Computed values

B-Nb2O5 (C2/c) was studied in PBE, where its energy of formation equals -2.69 eV/atom. Experiment gives Nb2O5 (phase not stated) a formation enthalpy of -1940 kJ/mol, or -2.87 eV/atom (298 K).
Within PBE+D3(BJ)+U, lutetium oxyselenide (P-3m1, trigonal) is found to have a theoretical band gap of 2.14 eV.
Within PBE+D3(BJ), TaSbF (P3m1, trigonal) (remark: doubtful) is found to have a lattice constant c of 6.846 Å.
WMoCo6 (P-6m2, hexagonal) (+3% uniaxial strain along [11-20], other dimensions held) was studied in PBE, where its density of states within about 0.2 eV of the Fermi level equals 0.713 states/eV per atom, its spin polarisation near the Fermi level equals -21.39 %, its largest spin moment on one atom equals 0.409 μB and its uniaxial stress, positive in tension equals 12.32 GPa.
Within PBE, Ta3Nb2VN6 (P3) is found to have a volume of 11.2 Å³/atom.
Ta3Mo3ZnGe (R3) was studied in PET-OMAD-S (machine-learned potential), where its lowest optical phonon at the zone centre (negative if imaginary) equals 102.5 cm⁻¹.
Within HSE06@PBE, InGa2P2As (I-4m2) is found to have a theoretical smallest direct gap of 1.561 eV.
Within AM05, TiSiC2 (P63mc, hexagonal) (remark: doubtful: it includes the strain energy of another functional's geometry) is found to have an energy of formation of -0.07 eV/atom.
Within r2SCAN, Cd2Bi2S4IBr (Cm, monoclinic) (+2.4% biaxial strain in the (001) plane) is found to have a lattice constant a of 13.57 Å, a lattice constant b of 4.169 Å, a lattice constant c of 9.617 Å, a density of 5.977 g/cm³, a mean distance to the nearest neighbour of 2.651 Å and a shortest distance from Cd to its first shell of neighbours of 2.569 Å.
Within PBEsol, Cu3Mg2CdSb4 (P-42m, tetragonal) is found to have a density of states within about 0.2 eV of the Fermi level of 0.402 states/eV per atom.
Within PBEsol, a free-standing 2D crystal of ZrSnSe4 (on the lattice of ZrTiSe4) is found to have a work function of 5.39 eV.
ScAlO3 (R3) (-1.5% biaxial strain in the (0001) plane) was studied in PBEsol, where its volume equals 9.8 Å³/atom. In experiments on unstrained ScAlO3 (Pnma), the volume is 9.30 Å³/atom (293 K, diffraction).
Within TASK, Cd2HgS3 (I-4m2, tetragonal) is found to have a theoretical smallest direct gap of 1.782 eV.
Within LDA, ScBN2 (P4/mmm, tetragonal) is found to have a bulk modulus of 229 GPa.
Cu2FeH6 (Fm-3m) was studied in r2SCAN, where its volume equals 6.3 Å³/atom.
SnGeS2Se2 (Pm) (+2.4% uniaxial strain along [001]) was studied in LDA, where its volume equals 21.7 Å³/atom.
Within SCAN, TiTaRu2 (Fm-3m, cubic) is found to have a mean Fermi velocity of 3.468 10⁵ m/s.
Na2Li2Se3O (P3m1, trigonal) was studied in MACE-MPA-0+D3(BJ) (machine-learned potential) (remark: without LO-TO splitting), where its top optical phonon equals 606 cm-1.
HfSnO4 (P-421m, tetragonal) was studied in PBE, where its hole mass (harmonic mean over directions) equals 1.767 m_e.
B2 ScAl (Pm-3m) was studied in PET-OMAD-S (machine-learned potential), where its volume equals 18.7 Å³/atom.
CaBe2Ge2-type SrPt2As2 (+0.75% uniaxial strain along [100]) was studied in PBE, where its volume equals 20.6 Å³/atom.
Ga3Al3As5Sb (P3m1, trigonal) (+1% biaxial strain in the (0001) plane) was studied in PBEsol, where its lowest optical phonon at the zone centre (negative if imaginary) equals 36.80 cm⁻¹.
Within PBEsol, cobalt manganite (Fd-3m, cubic) (remark: not the ground state) is found to have a volume of 9.5 Å³/atom.
Within GFN1-xTB (tight binding), β-Si3N4 (P63/m) is found to have a lowest optical phonon at the zone centre (negative if imaginary) of 146.0 cm⁻¹.
Within PBE, Cs2TlAsBr6 (Fm-3m, cubic) is found to have a density of 4.298 g/cm³, a mean distance to the nearest neighbour of 3.014 Å, a lattice constant a of 11.65 Å and a mean distance from the As site to its 6 nearest neighbours of 2.676 Å.
Ge3Si3N8 (P-6) was studied in HSE06@PBE, where its theoretical smallest direct gap equals 4.607 eV.
Within PBEsol, InGaAlN3 (P3m1, trigonal) (+3.6% uniaxial strain along [0001]) is found to have an energy relative to the unstrained cell of 14.31 meV/atom and a uniaxial stress, positive in tension of 10.57 GPa.
Within PBE+U, RbLaMnO3 (C2/m) is found to have an energy of formation of -2.54 eV/atom.
SnGeSi6 (R3m, rhombohedral) was studied in GW (G0W0 from PBEsol), where its theoretical smallest direct gap equals 0.515 eV.
Within rVV10, Ga2NI (P-6m2, hexagonal) is found to have a density of states within about 0.2 eV of the Fermi level of 0.186 states/eV per atom.
Co (P4132) was studied in PBEsol, where its density equals 9.265 g/cm³, its mean distance to the nearest neighbour equals 2.338 Å, its lattice constant a equals 5.956 Å and its mean distance from the Co site to its 12 nearest neighbours equals 2.462 Å. As measured, Co (P4132) has a = 6.097 Å (ε (β-Mn type)). As measured, Co (hexagonal, P63/mmc) has a density of 8.9 g/cm³ (298 K).
YGa3 (Pm-3m, cubic) was studied in r2SCAN, where its lowest optical phonon at the zone centre (negative if imaginary) equals 76.78 cm⁻¹.